First-principles data

Within r2SCAN+D3(BJ), C6H6In2F2O4 (P-1) (at 2 gigapascals) is found to have a cell parameter a of 5.163 Å, a b of 5.188 Å, a cell parameter along the c axis of 7.634 Å, a calculated density of 3.435 g/cm³, a mean nearest-neighbour distance of 1.227 Å and a shortest center-to-vertex distance in the C coordination polyhedron of 1.084 Å. TlZnCdBO3Cl2 (R3) (at 0.5 GPa) was studied in HSE06, where its cell parameter a equals 5.103 Å, its cell parameter along the c axis equals 27.61 Å, its calculated density equals 4.096 g/cm³, its mean nearest-neighbour distance equals 1.955 Å and its mean bond length between the Tl site and its 6 nearest neighbours equals 3.266 Å. HfMo2CrN4 (P3m1) was studied in r²SCAN, where its cell parameter a equals 2.938 Å, its cell parameter along the c axis equals 10.97 Å, its calculated density equals 9.684 g/cm³ and its mean nearest-neighbour distance equals 2.163 Å. Within HSE06+D3, W3S2Se2Te2 (P3m1) is found to have a cell parameter a of 3.296 Å, a cell parameter along the c axis of 20.41 Å, a calculated density of 8.895 g/cm³, a mean nearest-neighbour distance of 2.508 Å, a shortest center-to-vertex distance in the W coordination polyhedron of 2.409 Å and a longest W bond length in the first coordination shell of 2.690 Å. CdHgV2O6 (P1) (P1 atomic arrangement with 100% mixed pairs) was studied in PBEsol, where its cell parameter a equals 3.559 Å, its b equals 5.480 Å, its cell parameter along the c axis equals 8.252 Å, its calculated density equals 5.611 g/cm³ and its mean nearest-neighbour distance equals 1.832 Å. TiCo2Ni (I-4m2) was studied in r²SCAN (remark: doubtful), where its cell parameter a equals 3.642 Å, its cell parameter along the c axis equals 7.051 Å, its calculated density equals 7.970 g/cm³ and its mean nearest-neighbour distance equals 2.534 Å. ordered SnS0.2Te0.8 (R3m) (+1% equibiaxial strain in (11-20)) was studied in PBEsol, where its cell parameter a equals 4.403 Å, its cell parameter along the c axis equals 53.69 Å, its calculated density equals 6.328 g/cm³, its mean nearest-neighbour distance equals 2.991 Å, its shortest center-to-vertex distance in the Sn coordination polyhedron equals 2.783 Å and its longest Sn bond length in the first coordination shell equals 3.292 Å. Within PBEsol, MgAuF5 (P-1) is found to have a cell parameter a of 3.806 Å, a b of 5.015 Å, a cell parameter along the c axis of 5.416 Å and a calculated density of 5.424 g/cm³. Within HSE06, Li10SiP2S12 (P4_2mc) is found to have a cell parameter a of 8.747 Å, a cell parameter along the c axis of 12.54 Å, a calculated density of 1.884 g/cm³ and a mean nearest-neighbour distance of 2.210 Å. Within r²SCAN, Cd2HgTe3 (I4/mmm) is found to have a cell parameter a of 4.284 Å, a cell parameter along the c axis of 18.50 Å, a calculated density of 7.906 g/cm³ and a mean nearest-neighbour distance of 3.016 Å. Within r²SCAN, NbWMn4 (P-3m1) (+3% equibiaxial strain in (0001)) is found to have a cell parameter a of 4.869 Å, a cell parameter along the c axis of 7.564 Å, a calculated density of 10.62 g/cm³, a mean nearest-neighbour distance of 2.479 Å, a shortest center-to-vertex distance in the W coordination polyhedron of 2.677 Å and a longest W bond length in the first coordination shell of 2.949 Å. Within r²SCAN, SrNiGe3 (I4mm) is found to have a cell parameter a of 4.368 Å, a cell parameter along the c axis of 9.958 Å, a calculated density of 6.367 g/cm³ and a mean nearest-neighbour distance of 2.548 Å. Pd5ZnBi (P4/mmm) (+1% biaxial strain in the (001) plane) was studied in r²SCAN, where its cell parameter a equals 3.986 Å, its cell parameter along the c axis equals 7.590 Å, its calculated density equals 11.10 g/cm³, its mean nearest-neighbour distance equals 2.737 Å, its shortest center-to-vertex distance in the Zn coordination polyhedron equals 2.731 Å and its longest Zn bond length in the first coordination shell equals 2.819 Å. Within r²SCAN, TiPt8 (I4/mmm) (under uniaxial strain of -3% in the [110] direction) is found to have a cell parameter a of 8.281 Å, a cell parameter along the c axis of 3.969 Å, a calculated density of 19.64 g/cm³, a mean nearest-neighbour distance of 2.707 Å, a shortest center-to-vertex distance in the Pt coordination polyhedron of 2.689 Å and a longest Pt bond length in the first coordination shell of 2.879 Å. When unstrained TiPt8 (I4/mmm) is measured, a = 8.312, c = 3.897 Å (diffraction). C5H8F4N2O (C2/c) (at 1.5 gigapascals) was studied in r2SCAN+D3(BJ), where its cell parameter a equals 9.792 Å, its b equals 10.35 Å, its cell parameter along the c axis equals 6.595 Å, its calculated density equals 1.956 g/cm³, its mean nearest-neighbour distance equals 1.227 Å and its shortest center-to-vertex distance in the C coordination polyhedron equals 1.089 Å. Experimentally, C5H8F4N2O (C2/c) has a = 10.33, b = 10.607, c = 6.864 Å (93 K, on the paper's own axes). Nb2Co3Al (P4/mmm) (+4.5% equibiaxial strain in (110)) was studied in r²SCAN, where its cell parameter a equals 2.771 Å, its cell parameter along the c axis equals 10.55 Å, its calculated density equals 8.021 g/cm³, its mean nearest-neighbour distance equals 2.526 Å, its shortest center-to-vertex distance in the Al coordination polyhedron equals 2.415 Å and its longest Al bond length in the first coordination shell equals 2.563 Å.